First-principles data

* BaMg2InGa (Fmm2): HISS volume per atom 28 Å^3/atom
* LiNbO3-type lithium metatantalate: PET-OMat-S (machine-learned potential) volume per atom 11 Å^3/atom; vs measured: volume 10.57 Å³/atom (293 K, diffraction)
* AlHCl (I4/mmm): DFT (LDA) volume per atom 20 Å^3/atom
* SrAg2Sn3 (P6/mmm): MACE-MPA-0 (machine-learned potential) volume per atom 27 Å^3/atom
* ZnBeSe2 (Pna2_1): optB86b-vdW+U volume per atom 20 Å^3/atom
* SnSr3Li4GeN6 (Cm): MACE-MPA-0 (machine-learned potential) volume per atom 14 Å^3/atom
* Hg6CdSe5Te2 (R3m): N12 volume per atom 31 Å^3/atom
* AlGa3Sb4 (Amm2), +2.4% [001] uniaxial strain: DFT-r2SCAN volume per atom 29 Å^3/atom
* potassium aurate(III) (Cmcm), +1.5% equibiaxial strain in (001): optB88-vdW volume per atom 20 Å^3/atom; vs measured: unstrained KAuO2 (Pmmm): volume 15.75 Å³/atom (diffraction)
* La4Se3O4 (Amm2), -2.4% equibiaxial strain in (010): AM05 volume per atom 20 Å^3/atom; vs measured: unstrained La4Se3O4 (Amm2): volume 21.02 Å³/atom (298 K, diffraction)
* NiSc (Pm-3m): PET-OMAD-S (machine-learned potential) volume per atom 15 Å^3/atom; vs measured: volume 15.94 Å³/atom (diffraction)
* Cd3MgSeTe3 (P3m1), -0.75% [11-20] uniaxial strain: DFT-PBEsol volume per atom 32 Å^3/atom